Simulation summary

RPBE run on Al5As6In (P31m) finished: theoretical E_g (direct) = 1.305 eV
HSE06 run on Al2GaN4Y (I4/mmm) finished: theoretical E_g (direct) = 2.688 eV
PBE+D3 run on InGaO3 (Cm), -1.5% uniaxial strain along [010] finished: theoretical E_g (direct) = 1.053 eV; vs experimental value: unstrained InGaO3 (β-Ga2O3 type, C2/m): band gap = 3.3 eV (approximate)
GW (G₀W₀@PBE) run on AlN (P-6m2) finished: theoretical E_g (direct) = 2.525 eV; vs experimental value: AlN (F-43m): smallest direct gap = 5.93 eV (film, spectroscopic ellipsometry)
HSE06 run on LaScO3 (P3m1) finished: theoretical E_g (direct) = 5.260 eV; vs experimental value: LaScO3 (Pnma): band gap = 6.0 eV (onset of optical conductivity)
HSE06 run on Cd2SeTe (P3m1), -1.5% biaxial strain in the (0001) plane finished: theoretical E_g (direct) = 0.998 eV
optB86b-vdW run on Br2ClTl3 (P-6m2), strained +3.38% in shear between [0001] and [1-100] finished: theoretical E_g (direct) = 1.813 eV
HSE06@PBE run on Ga4TeSe3 (P3m1) finished: theoretical E_g (direct) = 1.101 eV
PBEsol0 run on Mg5Se4Te (I-4m2) finished: theoretical E_g (direct) = 3.493 eV
HSE06@PBE run on C2HfSi (R3m), uniaxial strain ∥ [1-100]: +1.5% finished: theoretical E_g (direct) = 2.137 eV
PBE+D3(BJ) run on CdO2Sn (P4mm), fixed MgSnO2 cell finished: theoretical E_g (direct) = 0.935 eV
PBEsol run on GeSi (R-3m), biaxial ε_∥ = -1%, (0001) plane finished: theoretical E_g (direct) = 1.005 eV
HSE06@PBE run on ClHLi2O (Pnma), biaxially strained by +2.4% in the (001) plane, cell otherwise fixed finished: theoretical E_g (direct) = 6.841 eV
r2SCAN run on Al2GaO6Sc (Cm), fixed GdGaAl2O6 cell finished: theoretical E_g (direct) = 3.833 eV
GW (G₀W₀@PBE) run on tetragonal PbTiO3 (P4mm) finished: theoretical E_g (direct) = 3.780 eV
PBE run on orthorhombic InS, at a pressure of 1 GPa finished: theoretical E_g (direct) = 1.542 eV; vs experimental value: InS (orthorhombic, Pnnm) at ambient pressure: smallest direct gap = 2.58 eV (single crystal, 10 K, optical absorption)
HSE06@PBE run on GaO4P (I-4), uniaxial strain ∥ [110]: +2.4% finished: theoretical E_g (direct) = 6.985 eV; vs experimental value: unstrained GaO4P (P3121): band gap = 7.1 eV
HSE06@PBE run on AlGaInN3 (P3m1) finished: theoretical E_g (direct) = 1.609 eV
HSE06@PBE run on AlAs4Ga3 (Cm), biaxial ε_∥ = -3%, (010) plane finished: theoretical E_g (direct) = 1.231 eV; vs experimental value: Ga0.75Al0.25As (alloy, F-43m): band gap = 1.81 eV (film, 300 K, direct, reflectivity)
r²SCAN+rVV10 run on Cd3STe2 (Cm), biaxial ε_∥ = +2.4%, (001) plane finished: theoretical E_g (direct) = 0.571 eV
PBE0@PBE run on S7SeZn8 (P3m1) finished: theoretical E_g (direct) = 3.667 eV
HSE06@PBE run on LaNaO6Zr2 (Fm-3m) finished: theoretical E_g (direct) = 4.751 eV
PBE run on Cd5SeTe4 (R3m) finished: theoretical E_g (direct) = 0.432 eV; vs experimental value: Cd5SeTe4 (alloy, F-43m): band gap = 1.43 eV (photoluminescence)
PBEsol run on H8HfLi2Zn (P-1), at a pressure of 5 GPa finished: theoretical E_g (direct) = 1.957 eV
optB88-vdW run on O3Y2 (R3m) finished: theoretical E_g (direct) = 3.089 eV; vs experimental value: O3Y2 (Ia-3): band gap = 5.8 eV
PBE run on Li2MgO7Sb2 (I4/mmm) finished: theoretical E_g (direct) = 1.760 eV
revPBE+D3(BJ) run on AsPPbSn (R3m), fixed PbSnPSb cell finished: theoretical E_g (direct) = 0.417 eV
PBE+D3(BJ) run on Ge3N8Si3 (Pm) finished: theoretical E_g (direct) = 3.193 eV
PBE run on CdHgZnTe3 (P3m1), -0.8% uniaxial strain along [11-20] (remark: doubtful: the gap is so narrow that the bands may be crossed or inverted) finished: theoretical E_g (direct) = 0.026 eV
PBEsol run on O8Ti3Zr (Cmmm) finished: theoretical E_g (direct) = 2.097 eV
LDA run on Hg3IO4P (P213) finished: theoretical E_g (direct) = 1.706 eV
PBEsol run on GeHf4O16SiSn2 (P-4m2), -3% strain along [100], no Poisson relaxation (remark: doubtful: the cells may differ in a second way, such as a distortion that only some of them made, so their differences needn't come from the stated change) finished: theoretical E_g (direct) = 3.320 eV